Computed values

According to r2SCAN, fcc Pd has a volume per atom of 14.9 A^3/atom. Experimentally, it has a volume of 14.75 Å³/atom (diffraction).